In2GaP3 in I-4m2, No. 119 was studied in DFT-r2SCAN, where its formation energy equals -0.40 eV atom⁻¹.
Within r2SCAN+U, Mg8V5O16 in P1, No. 1 (remark: the magnetic order is undecided) is found to have a total magnetic moment per atom of 0.00 μB per atom.
Within HSE06+D3, Sr2SCl2 in R-3m, No. 166 (temperature: 300) is found to have a HSE06 BTE lattice thermal conductivity κL in the best-conducting direction at 300 K of 4.57 W/(m·K), a Tr(κL)/3 of the isotope-pure crystal at 300 K from the phonon Boltzmann equation with HSE06 of 3.51 W/(m·K), a relative contribution of four-phonon processes to the scattering of heat-carrying modes at 300 K, from the Boltzmann transport equation with HSE06 of 9.8 %, a phonon mean free path at 50% cumulative lattice thermal conductivity at 300 K (BTE, HSE06) of 26.6 nm, a lattice thermal conductivity κa at 300 K (Boltzmann transport, HSE06 hybrid functional) of 4.57 W/(m·K) and a lattice thermal conductivity along the b axis at 300 K from the Boltzmann transport equation with HSE06 of 4.57 W/(m·K).
PdSbAs in P213 was studied in r2SCAN+rVV10, where its calculated density equals 8.23 g cm⁻³, its energy relative to competing phases equals 10 meV/atom, its E_coh per atom equals 3.78 eV atom⁻¹ and its DOS at EF equals 0.24 per eV per atom.
Experiment gives CdTe (F-43m) a formation enthalpy of -101 kJ/mol, or -0.5234 eV/atom (metal solution calorimetry). Within r2SCAN+rVV10, wurtzite CdTe in P63mc, No. 186 is found to have a formation energy of -0.51 eV atom⁻¹.
Within DFT-r2SCAN, the Ba2La2MgTi3O12(010) surface in P1, No. 1 is found to have a surface energy σ of 1.22 J m-2.
Measurements on AgNO3 (orthorhombic, Pbca) find a density of 4.35 g/cm³. AgNO3 in R3m was studied in r2SCANh, where its calculated Eg (direct) equals 3.82 eV, its calculated E_gap with SO coupling equals 3.10 eV, its calculated density equals 4.61 g cm⁻³ and its energy relative to competing phases equals 21 meV/atom.
Within DFT-r2SCAN, the Sr2Ta2O7(110) surface in C2/m, No. 12 is found to have a surface energy σ of 0.62 J m-2.
Within r2SCAN+DMFT at 600 K with a fixed double counting, low-temperature Co3Sn2 is found to have a visible light transmittance of a 10 nm metal film (DMFT) of 24 %, a band gap in the paramagnetic state (DMFT optics) of 0.0 eV, an optical spectral weight ratio SW_DMFT/SW_band (0.5 eV cutoff) of 100 %, an α_DMFT(λ = 5000 nm) of 23.3 per μm, a reflectance at a wavelength of 5000 nm from dynamical mean-field theory of 80 % and an α_sol (flat surface, DMFT) of 45.7 %.
YGaTe2 in R-3m was studied in DFT-HSE06, where its calculated Eg (direct) equals 1.32 eV.
La3AgSnS7 in P63, No. 173 was studied in r2SCAN+rVV10, where its atomic volume equals 23.6 Å³ per atom.
Within DFT-r2SCAN, CuInSiSe4 in I-4, No. 82 is found to have a total magnetic moment per atom of 0.00 μB per atom.
chalcopyrite-type NaPN2 (temperature: 300, grain: 20, mass of: Na, mass: 6.9) was studied in Boltzmann equation in r2SCAN, with Na's mass set to 6.9, where its r2SCAN Boltzmann-transport lattice thermal conductivity κ_lat at 300 K, averaged over x, y and z, with the mass of one element artificially changed equals 29.04 W/(m·K), its largest principal value of the r2SCAN BTE lattice thermal conductivity tensor at 300 K with the mass of one element artificially altered equals 30.59 W/(m·K), its lattice thermal conductivity along the least conductive direction at 300 K (BTE, r2SCAN, one element's atomic mass modified) equals 25.95 W/(m·K), its lattice thermal conductivity anisotropy κ_max/κ_min at 300 K with one element's mass changed (BTE, r2SCAN) equals 1.18, its isotopically pure average lattice thermal conductivity at 300 K (r2SCAN, BTE, one element's mass changed) equals 29.06 W/(m·K) and its average phonon linewidth-to-frequency ratio at 300 K from the r2SCAN Boltzmann transport equation with the mass of one element modified equals 0.91 %.
NaTlS3 in Cmc21 was studied in DFT-HSE06, where its calculated E_gap equals 1.69 eV.
ScAlGe in Cmcm was studied in DFT-r2SCAN, where its r2SCAN square-wire resistivity ρ (w = 8 nm, T = 300 K, any SOC correction included) equals 30.9 μΩ·cm, its Drude relaxation time at 300 K equals 14.3 fs, its ρph(77 K) from Ziman's formula (r2SCAN, with any SOC correction) equals 2.40 μΩ·cm, its r2SCAN plasma frequency equals 4.07 eV, its temperature coefficient of the phonon-limited resistivity at 300 K (r2SCAN, with any spin-orbit correction) equals 0.381 % per K and its maximum-to-minimum directional resistivity ratio from r2SCAN with any spin-orbit coupling correction equals 1.88.
Pd7Cu in Fm-3m, No. 225 was studied in DFT-r2SCAN, where its calculated density equals 11.53 g cm⁻³, its energy relative to competing phases equals 0 meV/atom, its E_coh per atom equals 4.10 eV atom⁻¹ and its DOS at EF equals 1.20 per eV per atom.
Within DFT-r2SCAN, CaNbO4 in P-1, No. 2 is found to have a high-frequency dielectric constant ε∞ (r2SCAN) of 3.73.
Os2Be2Al in P4/mbm was studied in OFR2, where its total magnetic moment per atom equals 0.00 μB per atom.
Within r2SCANh, Li2Ti4O9 in P-3c1, No. 165 is found to have a formation energy of -3.17 eV atom⁻¹.
Within DFT-r2SCAN, Rh3Cu in R-3m, No. 166 is found to have a calculated density of 11.64 g cm⁻³, an energy relative to competing phases of 33 meV/atom, an E_coh per atom of 5.02 eV atom⁻¹ and a DOS at EF of 1.08 per eV per atom.
Within DFT-r2SCAN, TbCuOS in P4/nmm, No. 129 is found to have a formation energy of -2.27 eV atom⁻¹.
The (10-1) surface of Ag2HgGeTeS3 in P1 was studied in r2SCAN+rVV10, where its surface energy σ equals 0.36 J m-2.
Within DFT-r2SCAN, K4OsO6 in R-3c, No. 167 is found to have an atomic volume of 16.9 Å³ per atom.
Within DFT-r2SCAN, the Ru5Si3(010) surface in Pbam, No. 55 is found to have a surface energy σ of 2.37 J m-2.